Computed values

Task: estimate the MACE-MPA-0 (machine-learned potential) result for beta-Mg<sub>2</sub>P<sub>2</sub>O<sub>7</sub>.
Answer: energy of formation -2.71 eV/atom

Q: What does LDA give for CuNiO<sub>2</sub> (space group #12) ((001) biaxial strain, ε<sub>∥</sub> = +1%, ε<sub>⊥</sub> = 0)?
A: The net moment is 0.24 μB/atom.

Q: What does r2SCAN give for Ca2Mg3Zn (space group R-3m)?
A: The phonon-limited resistivity at 300 K is 14.4 μΩ cm.

Q: What does M06-SX give for AgGaI<sub>4</sub> (space group #82)?
A: The computed band gap is 3.67 eV.

Q: What does PET-OMat-S (machine-learned potential) give for Rh<sub>7</sub>Ga (space group #225)?
A: The energy of formation is -0.16 eV/atom.

Q: What does HSE06 give for Nb8Ni3Ru (space group C2/m) (-3% biaxial strain in the (001) plane)?
A: The computed band gap is 0.00 eV.

Q: What does HSE06 give for B2 AuMg (space group Pm-3m)?
A: The volume is 17.7 Å³/atom.
In the lab, it shows a volume of 17.48 Å³/atom (diffraction).

Task: estimate the HSE06 result for ordered PbSe<sub>0.75</sub>Te<sub>0.25</sub> (space group #166).
Answer: energy of formation -0.57 eV/atom

Q: What does PBEsol give for ScCu4Cd (space group F-43m)?
A: The bulk modulus is 130 GPa.

Task: estimate the PET-OMAD-S (machine-learned potential) result for ordered CsKS<sub>0.5</sub>Se<sub>0.5</sub> (space group #160).
Answer: energy of mixing from Cs4SSe and K4SSe in the R-3m structure 31.65 meV/atom

Q: What does PBEsol give for ordered LaCo<sub>2</sub>Si<sub>0.5</sub>Ge<sub>1.5</sub> (space group #38) (remark: doubtful: it relaxed to a cell whose proportions differ from the given one's by over 8%)?
A: The density of states within about 0.4 eV of the Fermi level is 0.845 states/eV per atom, the shear modulus (Hill average) is 69.65 GPa, the Young's modulus (Hill average) is 176.2 GPa, the highest zone-centre vibration of the computed cell is 377.2 cm⁻¹, the energy of mixing from LaCo2Ge2 and LaCo2Si2 in the I4/mmm structure is -1.254 meV/atom and the Poisson's ratio (Hill average) is 0.265.

Q: What does HSE12s give for TiMo3C2N2 (space group I4/mmm)?
A: The computed band gap is 0.00 eV.